Computed values

compound, space group, case, functional, result, experimental value
rhombohedral GaIn4N2Sb3, #160, -, DFT-PBEsol, density of states within about 0.2 eV of the Fermi energy 0.208 states/eV per atom, -
rhombohedral Bi4Se2S, #166, at 3 GPa, HISS, density of states within about 0.2 eV of the Fermi energy 0.055 states/eV per atom, -
B20 MnGe, -, at 10 GPa, DFT-r2SCAN, density of states within about 0.2 eV of the Fermi energy 0.390 states/eV per atom; spin polarisation of the electronic states near the Fermi level -17.04 %; largest atomic spin magnetic moment 2.472 μB, "MnGe (B20 cubic, P213) at ambient pressure: ordered moment 1.83 μB (for Mn, 10 K, neutron powder diffraction)"
tetragonal lead cadmium tin telluride (Pb2CdSnTe4), #99, -, r2SCAN+SOC, density of states within about 0.2 eV of the Fermi energy 0.085 states/eV per atom, -
trigonal Ni-Au-In compound Ni2AuIn2, #156, -, DFT-HSE06, density of states within about 0.2 eV of the Fermi energy 0.367 states/eV per atom, -
cubic titanium indium nitride (Ti6In2N), #225, -, r2SCAN-L, density of states within about 0.2 eV of the Fermi energy 1.451 states/eV per atom, -
tetragonal Y-Zn-Al compound Y3ZnAl2, #123, on the lattice of Sc3ZnAl2, DFT-HSE06, density of states within about 0.2 eV of the Fermi energy 0.311 states/eV per atom, -
tetragonal Hf-Rh-Zn compound Hf4RhZn, #123, -, DFT-HSE06, density of states within about 0.2 eV of the Fermi energy 0.453 states/eV per atom; VRH shear modulus G 63.94 GPa; Hill Young's modulus E_H 164.8 GPa; elastic stiffness constant C11 213.2 GPa; elastic stiffness constant C12 93.06 GPa; elastic stiffness constant C13 99.70 GPa, -
trigonal Ni-Pd-In compound NiPd2In3, #164, -, DFT-PBEsol, density of states within about 0.2 eV of the Fermi energy 0.397 states/eV per atom, -
orthorhombic ordered Ta0.5Nb1.5Ni, #38, -, DFT-r2SCAN, density of states within about 0.2 eV of the Fermi energy 0.795 states/eV per atom, -
tetragonal Sc-Cu-Zn compound Sc3Cu2Zn, #123, +0.5% uniaxial strain along [110], DFT-PBEsol, density of states within about 0.2 eV of the Fermi energy 0.749 states/eV per atom; strain energy 0.242 meV per atom; uniaxial tensile stress (negative in compression) 0.588 GPa, -
orthorhombic In-La compound InLa2, #63, -, DFT-PBEsol, density of states within about 0.2 eV of the Fermi energy 1.049 states/eV per atom, -